Simulation summary

NbNiAl<sub>2</sub>(100) surface (I-4m2), slab thickness = 5.7 Å | DFT (PBEsol) | computed band gap: 0.00 eV
tin(II) sulfide (SnS) (Pnma), (110)-oriented surface, slab thickness = 7.5 Å | DFT (PBEsol) | computed band gap: 1.03 eV; vs measured: bulk SnS (orthorhombic, Pnma): band gap = 1.1 eV (approximate)
tetragonal zirconium dioxide(100) surface, slab thickness = 3.6 Å | DFT-LDA | computed band gap: 3.47 eV; vs measured: bulk ZrO2 (tetragonal, P42/nmc): band gap = 5.8 eV
GST124 (GeSb<sub>2</sub>Te<sub>4</sub>) (R3m) | HSE06 hybrid DFT | computed band gap: 0.41 eV
SnGe (F-43m), (110) surface, 8.6 Å film, hydrogen-capped | DFT (PBEsol) | computed band gap: 0.69 eV
InTe (R3m), sheet, 2 layers | HSE06@PBE | computed band gap: 1.48 eV; vs measured: InTe (P63/mmc): band gap = 2.1 eV (film, 1 layer, scanning tunnelling spectroscopy)
CsInO<sub>2</sub> (P6<sub>3</sub>/mmc) | HSE06@PBE | computed band gap: 3.60 eV
SnSi<sub>2</sub>Ge<sub>3</sub>(100) surface (I-4m2), H-capped slab of thickness 6.1 Å | DFT (PBEsol) | computed band gap: 0.99 eV
magnesia (MgO) (Fm-3m) | PBE+D3 | computed band gap: 4.49 eV; vs measured: band gap = 7.8 eV (magnesia)
Zr<sub>3</sub>S<sub>4</sub>Se<sub>2</sub> (C2/m), sheet, number of layers: 1 | DFT-LDA | computed band gap: 0.59 eV
IrCoGe2 (P21) | DFT (PBEsol) | computed band gap: 0.00 eV
LuYO<sub>3</sub>(11-20) surface (P3m1), slab thickness = 7.2 Å | BLYP | computed band gap: 2.73 eV